Simulation summary

DFT (PBEsol) run on LiCu2TaSeS3 (Ima2) (remark: doubtful) finished: direction-averaged hole mass mh (harmonic mean) = 0.769 m_e
MACE-MPA-0 (machine-learned potential) run on Lu2Bi4O9 (C2/m) finished: volume per atom = 16 Å^3/atom
hybrid DFT (HSE06) run on ScTaN2O (P4mm) finished: volume per atom = 14 Å^3/atom
DFT (PBEsol) run on BiSbTe2Se2 (Cm), at 1.5 GPa (remark: doubtful: the cells may differ in a second way, such as a distortion that only some of them made, so their differences needn't come from the stated change) finished: d_max from Se to its first coordination shell = 2.899 Å, volume strain εV = -13.29 %
PET-MAD-S 1.6 (machine-learned potential) run on Pb2ZnSnTe4 (P4/mmm) finished: volume per atom = 32 Å^3/atom
MACE-MPA-0 (machine-learned potential) run on HfFeGe (P6_3/mmc) finished: heat of formation = -0.4 eV atom⁻¹
DFT (r2SCAN) run on Ba2Se3 (P-1) finished: volume per atom = 34 Å^3/atom
hybrid DFT (HSE06) run on ordered AlP0.5As0.5 (Pmn2_1) finished: calculated electronic band gap = 2.3 eV
GAM run on Rb2O (I41/amd) finished: volume per atom = 30 Å^3/atom [lab value: Rb2O (Fm-3m): volume = 25.52 Å³/atom (diffraction)]
r²SCANh run on C3Si (Pmma) finished: volume per atom = 8 Å^3/atom
PET-MAD-S 1.6+D3(BJ) (machine-learned potential) run on C4H3IN2 (Pnma) finished: G_Hill = 5.99 GPa, isotropic Young's modulus in the Voigt–Reuss–Hill (VRH) scheme = 15.32 GPa, ν (Hill average) = 0.279
PET-OMat-S (machine-learned potential) run on CdTiN2 (P3m1) (remark: without LO-TO splitting) finished: highest optical phonon frequency at Γ = 637 1/cm
rigid-ion Morse (force field) run on BaSiO3 (barium metasilicate) (P2_12_12_1), -2.4% biaxial strain in the (001) plane finished: volume per atom = 16 Å^3/atom
r²SCAN+rVV10 run on Sr3Sc2O6 (I4/mmm), +4.5% shear strain between [100] and [001] finished: direction-averaged hole mass mh (harmonic mean) = 1.295 m_e
hybrid DFT (HSE06) run on HgZn6S7 (R3m) finished: calculated electronic band gap = 2.0 eV
hybrid DFT (HSE06) run on SrIn (P6_3/mmc) finished: calculated electronic band gap = 0.0 eV
DFT (LDA) run on ordered In0.5Al0.5Te (Cm), -1.5% uniaxial strain along [100] finished: calculated electronic band gap = 0.5 eV
hybrid DFT (HSE06) run on VGe2 (vanadium digermanide) (I4/mmm) finished: ΘD (elastic) = 537.2 K
r²SCAN+rVV10 run on C12H9NOS2 (P2_1/c), at 1 GPa finished: me* = 3.88 m_e
DFT (r2SCAN) run on NaInHfF6 (P312), +3% biaxial strain in the (10-10) plane (remark: doubtful) finished: direction-averaged hole mass mh (harmonic mean) = 1.854 m_e
hybrid DFT (HSE06) run on ordered LaCo2Si0.5Ge0.5N (Amm2), spins alternating (010) planes finished: magnetic moment per atom = 0.0 μB per atom
DFT (r2SCAN) run on SrRh6Sn3As (P-6m2) finished: D(E) averaged from about 0.4 eV below to about 0.4 eV above EF = 0.424 states/eV per atom
PET-OMat-S (machine-learned potential) run on Ni3GeSi2 (Pmm2), +4.5% shear strain between [001] and [100] (remark: doubtful) finished: strain energy per atom = 7.285 meV/atom, shear stress τ = 4.311 GPa
DFT (PBEsol) run on Hf2ZrMo3N6 (P-62m) finished: heat of formation = -1.1 eV atom⁻¹
TASK run on PoBiBr (P3m1) finished: calculated minimum direct energy gap = 1.564 eV
DFT (PBEsol) run on Sc3Ru2Ga (P4/mmm), -1% biaxial strain in the (001) plane finished: D(E) averaged from about 0.2 eV below to about 0.2 eV above EF = 0.484 states/eV per atom, strain energy per atom = 2.102 meV/atom, average in-plane stress (tensile positive) = -2.232 GPa
WC run on ordered In0.25Al0.75As0.75P0.25 (Amm2) finished: E_onset (α = 10 μm⁻¹) = 2.331 eV, reflectance at 589 nm = 35.42 %, refractive index at 589 nm = 3.920, 589 nm extinction coefficient = 0.273, refractive index at 193 nm = 1.120, 193 nm extinction coefficient = 2.547
DFT (r2SCAN) run on MoFeB2 (Pnma) finished: heat of formation = -0.2 eV atom⁻¹
mBEEF run on WAg2Ni2 (C2/m), -1% biaxial strain in the (001) plane finished: D(E) averaged from about 0.2 eV below to about 0.2 eV above EF = 0.368 states/eV per atom
DFT (PBEsol) run on NbCo4Ge5 (P4/mmm) finished: volume per atom = 13 Å^3/atom
r²SCAN+rVV10 run on ordered TaRuSi0.5Ge0.5 (Pm) finished: volume per atom = 15 Å^3/atom
DFT (LDA) run on TaPtSe4 (P-3m1) finished: D(E) averaged from about 0.2 eV below to about 0.2 eV above EF = 0.386 states/eV per atom